We ran AM05 on Ti2V3Ni (R-3m, No. 166) and found that its volume per atom is 14 Å^3/atom.
We ran r2SCAN on hcp palladium (P63/mmc, No. 194) and found that its volume per atom is 15 Å^3/atom. In experiments on Pd (Fm-3m), the volume is 14.71 Å³/atom (diffraction).
We ran MACE-MPA-0 (machine-learned potential) on Cd5MgS4Te2 (P3m1, No. 156) and found that its volume per atom is 29 Å^3/atom.
We ran HSE06 on Ti5NbCN5 (P3m1, No. 156) and found that its volume per atom is 10 Å^3/atom.
When TaNbMoP3 (Cm, No. 8) is calculated with PET-MAD-S 1.6 (machine-learned potential), the volume per atom is 15 Å^3/atom.
When zinc-blende gallium antimonide (at a pressure of 1.5 GPa) is calculated with r²SCAN+D3(BJ), the volume per atom is 28 Å^3/atom.
When ZnCdSSe (Cm) (-1% biaxial strain in the (001) plane) is calculated with BLYP+D3(BJ), the volume per atom is 24 Å^3/atom.
We ran r2SCAN on MgHf2In (C2/m) and found that its volume per atom is 21 Å^3/atom.
We ran PBEsol on ZrRu2Si (Fm-3m, No. 225) (at a pressure of 1.5 GPa) and found that its volume per atom is 14 Å^3/atom.
We ran r2SCAN on Mg2AuGaSe4 (I-42m, No. 121) and found that its volume per atom is 25 Å^3/atom.
We ran PET-OMAD-S (machine-learned potential) on RbKMgH4 (I4mm, No. 107) (at a pressure of 15 GPa) and found that its volume per atom is 11 Å^3/atom.
We ran PET-MAD-S 1.6 (machine-learned potential) on Ga7P2As2Sb3 (I-4m2, No. 119) and found that its volume per atom is 24 Å^3/atom.
When AlB2P2As (I-4m2, No. 119) (+3% (100) biaxial strain) is calculated with PET-OMat-S (machine-learned potential), the volume per atom is 16 Å^3/atom.
When barium germanate (BaGeO3) (R-3, No. 148) (-0.5% (11-20) biaxial strain) is calculated with rigid-ion Morse (force field), the volume per atom is 14 Å^3/atom.
When Cd4SSe3 (R3m, No. 160) is calculated with PET-OMat-S (machine-learned potential), the volume per atom is 29 Å^3/atom.
We ran r2SCAN on BaSr2Sc3Sn3H3 (R32, No. 155) and found that its volume per atom is 24 Å^3/atom.
When LiLu2RuO6 (P21/c, No. 14) is calculated with PET-OMat-S (machine-learned potential), the volume per atom is 11 Å^3/atom.
We ran EAM (force field) on TaPd2Ni (P4/mmm, No. 123) (remark: doubtful: it relaxed to a cell whose proportions differ from the given one's by over 8%) and found that its volume per atom is 15 Å^3/atom.
When Mo2Ru4AgAl (R-3m, No. 166) (uniaxial strain ∥ [0001]: -3.6%) is calculated with TM, the volume per atom is 14 Å^3/atom.
We ran r²SCAN+D3(BJ) on V4C2As3P (Pm, No. 6) and found that its volume per atom is 14 Å^3/atom.
When CuMg3Zn2 (Amm2, No. 38) is calculated with SevenNet-0 (machine-learned potential), the volume per atom is 18 Å^3/atom.
When Rh2CdHg3 (Cmmm, No. 65) (uniaxial strain ∥ [010]: -3%) is calculated with PET-OMat-S (machine-learned potential), the volume per atom is 19 Å^3/atom.
We ran MACE-MPA-0 (machine-learned potential) on Pt4Pd6LiNi (I4/mmm, No. 139) and found that its volume per atom is 15 Å^3/atom.
We ran r2SCAN on K2Cd2OSe2 (C2/m) (-1.5% biaxial strain in the (010) plane) and found that its volume per atom is 25 Å^3/atom.
When RhCu2In (P4/mmm, No. 123) (uniaxial strain ∥ [001]: -1.2%) is calculated with r²SCAN+D3(BJ)-ATM+SOC, the volume per atom is 14 Å^3/atom.
We ran PBEsol on RbLiCd3O4 (Cm, No. 8) (uniaxial strain ∥ [010]: +0.5%) and found that its volume per atom is 15 Å^3/atom.
We ran r2SCAN on TiRhPdAg (Pmmm, No. 47) and found that its volume per atom is 15 Å^3/atom.
When Sn2Si5C (Cmm2, No. 35) is calculated with r2SCAN, the volume per atom is 20 Å^3/atom.
We ran WC on Hf3Fe2Ni (P4/mmm) (+1% uniaxial strain along [100]) and found that its volume per atom is 15 Å^3/atom.
We ran r2SCAN on MgHg5Se4Te2 (P3m1) and found that its volume per atom is 31 Å^3/atom.
We ran SG4 on Ti3AlC2N2 (P3m1, No. 156) and found that its volume per atom is 11 Å^3/atom.
We ran optPBE-vdW on La2CuZn (R3m, No. 160) and found that its volume per atom is 27 Å^3/atom.